When Ge₄STe₃ (R3̄m) is calculated with r²SCAN+rVV10, the mass per unit volume is 5.45 g/cm3, the decomposition energy (negative if stable) is 23 meV/atom and the atomization energy per atom is 3.46 eV atom⁻¹.
We ran r²SCAN+rVV10 on Bi₃I₆Te₂Tl(101) surface (P1̄) and found that its E_surf is 0.2 J/m2.
When BiRhTe (P2₁3) is calculated with r²SCAN+rVV10, the volume per atom is 23 Å^3/atom.
When B₂CrNiTa (Imm2) is calculated with r2SCAN meta-GGA, the B_0 is 275 GPa.
When Na5Ca4(AsO4)4F (I-4) is calculated with PBEsol, at 300 K with vibrations, the atomic volume at 300 K with phonon contributions (PBEsol) is 13.39 Å^3/atom.
We ran HSE06 hybrid DFT on F₃Mo₄Nb₃S₁₄Sr₃ (P6̄) (temperature: 300) and found that its κ_L,c (300 K, BTE, HSE06) is 0.18 W/mK.
When N₇Zr₆ (R3̄) is calculated with r2SCAN meta-GGA, the enthalpy of formation is -1.9 eV atom⁻¹.
When NbO-type tungsten mononitride (spin-orbit: if heavy) is calculated with the bands' velocities (r²SCAN, with PBEsol's spin-orbit correction), the plasma frequency (r2SCAN, with any SOC correction) is 5.42 eV.
We ran r2SCAN meta-GGA on AlB₄Dy(011) surface (Pbam) and found that its vacuum work function is 3.8 eV.
When As₂Bi₂Cs₅In₂Rb(100) surface (Cm) is calculated with r²SCAN+rVV10, the E_surf is 0.2 J/m2.
We ran r2SCAN meta-GGA on SnTaS2 (P63/mmc) and found that its shear modulus μ is 34 GPa and its modulus of elasticity in tension is 89 GPa.
We ran r²SCAN+U on BaCo(SO4)2 (P4/ncc) and found that its mass per unit volume is 3.95 g/cm3 and its decomposition energy (negative if stable) is 42 meV/atom.
When wurtzite beryllium monosulfide is calculated with r2SCAN meta-GGA, the mass per unit volume is 2.36 g/cm3, the decomposition energy (negative if stable) is 8 meV/atom and the atomization energy per atom is 4.59 eV atom⁻¹. When BeS (F-43m) is measured, the cohesive energy is 824 kJ/mol (heats of formation). When BeS (cubic, F-43m) is measured, the density is 2.36 g/cm³ (298 K).
When LaSTe₂ (Cmcm) is calculated with r²SCAN+rVV10, the magnetic moment per atom is 0.0 μB/atom.
We ran r²SCAN+U on KFe3Ti3NbO12 (R3) (remark: the magnetic order is undecided) and found that its maximum atomic magnetic moment μ_max is 3.44 μ_B, its spontaneous magnetization is 0.65 T and its min(E_non-FM) − E_FM is 0.0 meV per magnetic atom.
When bismuth orthoarsenate (P2₁/m) is calculated with r²SCAN+rVV10 (remark: without LO-TO splitting), the top zone-centre optical mode is 869 cm⁻¹.
When C₄Na₂Ni (C2/m) is calculated with HSE06 hybrid DFT, the high-frequency relative permittivity is 4.22, the frequency of the softest optical mode at the Brillouin-zone center is 82 cm⁻¹ and the maximum zone-center phonon frequency with LO-TO splitting is 2035 cm⁻¹.
We ran r²SCAN+rVV10 on NiP₄Pd₂S₂(100) surface (P2₁/c) (no spin) and found that its valence band maximum below the vacuum level is 5.7 eV.
We ran r2SCAN meta-GGA on hafnium indium carbide (R3̄m) and found that its enthalpy of formation is -0.8 eV atom⁻¹.
We ran r2SCAN meta-GGA on Ba₃Br₂SnTe₄ (Cmc2₁) and found that its magnetic moment per atom is 0.0 μB/atom.
When As₄Ga₂Sr₃ (C2/c) is calculated with r²SCANh, the magnetic moment per atom is 0.0 μB/atom.
When F₃O₃Ta₂ (Pmna) is calculated with r2SCAN meta-GGA, the enthalpy of formation is -3.2 eV atom⁻¹.
When CaIn₄Te₃ (I4/mcm) is calculated with HSE06 hybrid DFT, the volume per atom is 31 Å^3/atom.
When CaFeO₅Sb (C2/c) is calculated with r²SCAN+U, the volume per atom is 13 Å^3/atom.
When CdInLiP₂ (P4̄m2) is calculated with DD-r²SCANH with spin-orbit coupling, the energy by which the lowest direct gap exceeds the band gap with the DD-r2SCANH functional is 0.00 eV.
We ran r2SCAN meta-GGA on Li₃MgNb₃O₂₄W₄Zr (R3) and found that its mass per unit volume is 5.97 g/cm3, its decomposition energy (negative if stable) is 37 meV/atom and its atomization energy per atom is 6.31 eV atom⁻¹.
We ran r²SCAN+U on barium monoferrite (P2₁/c) and found that its volume per atom is 16 Å^3/atom. As measured, BaFe2O4 (Cmc21) has a volume of 15.47 Å³/atom (diffraction).
We ran strained cells' levels (r²SCAN, without spin-orbit coupling) on Ag₂BeGeTe₄ (I4̄) (temperature: 600, bands: hse06, carriers: electrons, doping: 19) and found that its deformation potential Ξ of the conduction band is 3.4 eV.
When As₂Br₂MgSi₂ (R3̄m) is calculated with r²SCAN+rVV10, the volume per atom is 24 Å^3/atom.
When As₄Ge (R3̄m) is calculated with r2SCAN meta-GGA, the majority-minus-minority spin polarisation of the current is 0.00 %, the ħω_p (minimum over directions) is 10.75 eV, the largest plasma energy ħω_p along any direction is 10.96 eV, the ρλ product is 6.4 10⁻¹⁶ Ω m², the (ρλ)_min (best transport axis) is 6.3 10⁻¹⁶ Ω m² and the resistivity–mean free path product along the least favorable axis is 6.5 10⁻¹⁶ Ω m².
When F₁₀Si₃ (P1̄) is calculated with r²SCAN with independent particles and HSE06's gap, the high-frequency dielectric constant ε_∞ in the independent-particle approximation is 1.87, the maximum theoretical power conversion efficiency (PCE) of a solar absorber layer 500 nm thick is 5.3 % and the α(589 nm) is 0.00 per μm.
We ran r2SCAN meta-GGA on HfLuPt₂Sn₂(111) surface (I4̄2d) and found that its E_surf is 1.6 J/m2.